Calculated properties

AgCu₃Cl₄ (P-43m) was studied in GFN1-xTB (tight binding), where its Hill shear modulus equals 10.11 GPa, its VRH Young's modulus equals 28.58 GPa, its elastic stiffness constant C11 equals 63.66 GPa, its elastic stiffness constant C12 equals 51.35 GPa and its elastic stiffness constant C44 equals 14.09 GPa. ordered Sn₀.₈₇₅Si₀.₁₂₅ (P-43m) was studied in DFT (LDA) (remark: doubtful), where its Vickers hardness (empirical model) equals 2.651 GPa, its vL (polycrystal) equals 3.580 km/s, its transverse wave speed cT in a polycrystalline solid equals 1.750 km/s and its Debye temperature from elastic wave velocities equals 186.1 K. HfSiC2 (P3m1) was studied in MACE-MPA-0 (machine-learned potential), where its average volume per atom equals 13.3 Å³ per atom. Within HSE06@PBE, In₂GeHfO₇ (Cm) is found to have a calculated minimum direct band gap of 4.137 eV. A sheet of InSbSTe2 was studied in DFT (PBE), where its average nearest-neighbor distance ⟨dNN⟩ equals 2.877 angstrom, its distance between the outermost atomic planes equals 6.981 angstrom, its unit-cell parameter a equals 4.146 angstrom and its average distance from the In site to its 3 nearest neighbors equals 2.636 angstrom. Within HSE06@PBE, CaI2 (Pnnm) (+1.6% uniaxial strain along [010]) is found to have a calculated band gap of 4.58 eV. Experiment gives unstrained CaI2 (P-3m1) a band gap of 6.0 eV. alpha-Ga₄GeO₈ was studied in GFN1-xTB (tight binding), where its average volume per atom equals 11.5 Å³ per atom. As measured, it has a volume of 10.84 Å³/atom (diffraction). Within DFT (PBEsol), ZrNbPb₂O₆ (P4/mmm) (remark: without LO-TO splitting) is found to have a maximum zone-center phonon frequency (no LO-TO splitting) of 676 cm⁻¹. Within PET-OMat-S (machine-learned potential), WVO₅ (Amm2) is found to have an average volume per atom of 13.3 Å³ per atom. Within rSCAN, silver aluminum telluride (P-3m1) (+3% biaxial strain in the (0001) plane) (remark: doubtful) is found to have a DOS within ~0.2 eV of EF of 0.100 states/eV per atom. Within PET-OMat-S (machine-learned potential), Ni₂PtFe₂ (I4mm) is found to have an elastic stiffness constant C44 of 112.3 GPa, a VRH Poisson's ratio of 0.303, a vL (polycrystal) of 5.157 km/s, a transverse wave speed cT in a polycrystalline solid of 2.740 km/s and a Debye temperature from elastic wave velocities of 395.0 K. TlAgGe₂O₆ (R-3) was studied in PW91 (remark: doubtful: it includes the strain energy of another functional's geometry), where its ΔHf equals -1.07 eV per atom. Within DFT (LDA), In₂Cu₃Ag₃ (Pmm2) is found to have a DOS within ~0.2 eV of EF of 0.338 states/eV per atom. zincblende mercury selenide (-1.2% biaxial strain in the (111) plane) was studied in Stillinger-Weber (force field), where its E(ε) − E(0) equals 2.212 meV atom⁻¹ and its ⟨σ∥⟩ (tension positive) equals -1.060 GPa. Within PET-OMAD-S+D3(BJ) (machine-learned potential), zirconium silicon telluride (P4/nmm) (-1% uniaxial strain along [110]) is found to have an E(ε) − E(0) of 1.162 meV atom⁻¹ and a longitudinal stress in uniaxial tension (+) or compression (−) of -1.793 GPa. Within DFT (LDA), Sn₂Cu₃Ag₃ (Pmm2) is found to have an average volume per atom of 15.6 Å³ per atom. Within DFT (PBEsol), bismuth scandate (P4mm) (at 12 GPa) is found to have a relative volume variation of -10.95 %. Within DFT (PBE), Ba2CoWO6 (Fm-3m) (+0.75% biaxial strain in the (001) plane) is found to have a net magnetic moment μ of 0.30 μB per atom. As measured, unstrained Ba2CoWO6 (Fm-3m) has a saturation moment per atom of 0.21 μB (in a saturating field, 1.6 K, pulsed-field magnetization). Within DFT (LDA), chalcopyrite magnesium silicon phosphide (-1.5% biaxial strain in the (001) plane) is found to have a calculated minimum direct band gap of 1.381 eV. Measurements on unstrained MgSiP2 (I-42d) find a band gap of 2.2 eV. Within DFT (PBE), Sn2HfRuO6 (C2/m) is found to have a ΔHf of -1.64 eV per atom. Within PET-MAD-S 1.6+D3(BJ) (machine-learned potential), ordered Cd₀.₂₅Zn₀.₇₅S (P3m1) is found to have an elastic stiffness constant C44 of 20.29 GPa. FeMnC₂O₆ (R-3) was studied in PBEsol+U, where its net magnetic moment μ equals 0.10 μB per atom. ZrHf₅N₆ (P2/m) was studied in DFT (PBE), where its average volume per atom equals 11.7 Å³ per atom. Within DFT (PBEsol), Mn₂CsP₂ (I4/mmm) (+1.6% biaxial strain in the (001) plane) is found to have a unit-cell parameter a of 3.817 angstrom, a lattice parameter c of 14.31 angstrom, a calculated density of 4.854 g/cc, an average nearest-neighbor distance ⟨dNN⟩ of 2.523 angstrom, a smallest first-neighbour distance of manganese of 2.255 angstrom and a longest Mn–neighbour distance in the first coordination sphere of 2.255 angstrom. Experiment gives unstrained Mn2CsP2 (I4/mmm) a = 4.098, c = 14.215 Å (diffraction). AlGaInSb₃ (Imm2) was studied in vdW-DF-cx (remark: without LO-TO splitting), where its maximum zone-center phonon frequency (no LO-TO splitting) equals 316 cm⁻¹. tetragonal ruthenium sesquisilicide (+0.75% biaxial strain in the (001) plane) was studied in SevenNet-l3i5 (machine-learned potential), where its average volume per atom equals 14.1 Å³ per atom. In experiments on unstrained Ru2Si3 (P-4c2), the volume is 13.47 Å³/atom (diffraction). vacancy-ordered double perovskite cesium hexachloroplatinate (Fm-3m) was studied in HSE06@PBE, where its calculated band gap equals 3.41 eV. As measured, it has an optical gap of 2.16 eV (powder). Within PET-OMat-S (machine-learned potential), Al₃In₂As₂Sb₃ (Cm) is found to have a Hill shear modulus of 25.97 GPa, a VRH Young's modulus of 66.16 GPa, a VRH Poisson's ratio of 0.274, a Vickers hardness (empirical model) of 3.922 GPa, a vL (polycrystal) of 4.237 km/s and a transverse wave speed cT in a polycrystalline solid of 2.365 km/s. Within DFT (PBEsol), MoHf₃Si₄ (Pm) is found to have a DOS within ~0.2 eV of EF of 0.515 states/eV per atom, an electron spin polarization in an energy window around EF of 8.55 % and a highest spin moment of any atom of 0.317 μ_B. Within SevenNet-0 (machine-learned potential), Sn₂CGe (P3m1) (remark: doubtful: it relaxed to a cell whose proportions differ from the given one's by over 8%) is found to have a ΔHf of 0.63 eV per atom. Sn₂Au₃Co₃ (Amm2) was studied in MACE-MPA-0 (machine-learned potential), where its ΔHf equals 0.15 eV per atom. Within TASK, ordered PbS₀.₇₅Se₀.₂₅ (Cmmm) (-3% biaxial strain in the (001) plane) is found to have a calculated minimum direct band gap of 1.163 eV.